First-principles data

Q: What does PBEsol give for Rb2PdOSe (Imm2)?
A: The calculated minimum direct energy gap is 1.425 eV.

Task: estimate the LDA result for 4H-gallium selenide (uniaxial strain ∥ [1-100]: -1%).
Answer: calculated minimum direct energy gap 0.897 eV
When GaSe (P63mc) is measured, the band gap is 2.3 eV (film, 3 layers, 77 K, scanning tunnelling spectroscopy).

Task: estimate the HSE06 result for Ba3As2Bi (P-62m).
Answer: calculated minimum direct energy gap 1.057 eV

Task: estimate the HSE06 result for VIrSi (#216).
Answer: calculated minimum direct energy gap 2.037 eV and direction-averaged hole mass mh (harmonic mean) 0.736 m₀

Q: What does HSE06 give for Al3P2Sb (#115)?
A: The calculated minimum direct energy gap is 1.259 eV.

Task: estimate the DD-RSH-CAM result for Li2ThBr6 (P-31m).
Answer: calculated minimum direct energy gap 6.705 eV

Task: estimate the mBEEF result for NaBi2TaO6 (#146) (+1.5% biaxial strain parallel to (10-10)).
Answer: calculated minimum direct energy gap 3.606 eV

Q: What does HSE06 give for AlBN2 (#115) (under biaxial strain of +1.5% in the (110) plane, other dimensions fixed)?
A: The calculated minimum direct energy gap is 4.430 eV.

Task: estimate the HSE06 result for ZnGa2ZrN4 (I-4).
Answer: calculated minimum direct energy gap 4.023 eV

Q: What does r2SCAN give for scheelite lutetium orthovanadate (under +1.5% shear between [100] and [001])?
A: The calculated minimum direct energy gap is 2.942 eV.
In the lab, unstrained LuVO4 (I41/amd) shows a band gap of 3.8 eV (single crystal).

Q: What does HSE06 give for FrAlS2 (#15) (lattice fixed to that of FrGaS2)?
A: The calculated minimum direct energy gap is 4.119 eV.

Task: estimate the evGW0@r²SCAN result for Al2NP (Pmn21) (+3% biaxial strain in the (001) plane).
Answer: calculated minimum direct energy gap 1.498 eV

Task: estimate the HSE06 result for Au2CdGeSe2S2 (P1).
Answer: calculated minimum direct energy gap 2.572 eV

Q: What does B1WC give for GaB4As3PSb (#1) (uniaxial strain ∥ [100]: -0.8%)?
A: The calculated minimum direct energy gap is 2.567 eV.

Q: What does HSE06 give for SnPb4Se2Te3 (#160)?
A: The calculated minimum direct energy gap is 0.713 eV.

Task: estimate the HSE06 result for MgZn4SSe4 (I-4m2).
Answer: calculated minimum direct energy gap 2.685 eV